First-principles data

Compound; Space group; Theory; Remark; Theoretical E_gap [eV]; expt.
Sr3Nb6Si4O26; P31m; DD-r2SCANH with spin-orbit coupling; -; 5.39; -
VMoO5(OH); P1; r²SCAN; -; 1.65; -
Pd2CaI6; C2/m; r2SCAN+rVV10; -; 0.33; -
K2SnGeH6; Pm; r2SCAN+rVV10; -; 2.34; -
LaPbO2Br; Cmcm; HSE; -; 3.93; -
Sr2GaNbO6; R-3; DD-r2SCANH with spin-orbit coupling; -; 5.90; Sr2GaNbO6 (I4/m): band gap 3.8 eV (powder, diffuse reflectance)
alpha-SnO; P4/nmm; HSE; -; 0.22; band gap 0.7 eV (indirect, approximate)
BiSbI4Cl2; C2/m; HSE; -; 1.99; -
defect chalcopyrite HgGa2Se4; I-4; evGW0; -; 2.20; band gap 1.95 eV (300 K, unpolarized, optical absorption)
CuAsTe; Pnma; HSE; -; 0.00; -
TiRa2O4; Cmcm; DD-r2SCANH with spin-orbit coupling; -; 4.58; -
GaRhNa2H6; Fm-3m; HSE; -; 0.00; -
GeClF; P212121; HSE; -; 4.83; -
GaNaI3Br; P212121; r2SCAN+rVV10; -; 2.95; -
Be2Bi2O5; C2/c; HSE; -; 3.47; -
AlTeBr3Cl4; P213; HSE06+D3; -; 3.95; -
GaKF3; P-31m; r²SCAN; -; 5.52; -
Ga6S7; P3m1; DD-RSH-CAM with spin-orbit coupling; -; 3.08; -
Tm4IrHg3; Im-3m; r²SCAN; 4f levels left out; 0.00; -
CaBrCl; P4/nmm; HSE; -; 5.41; -
BaRaN2H2; P4mm; GGA-PBEsol; -; 1.16; -
Cs2BrCl5; P21/c; HSE; -; 4.14; -
BaScO3H; Pm; DD-r2SCANH with spin-orbit coupling; -; 5.66; -
Ca2BCF3; P4/nbm; HSE; -; 1.42; -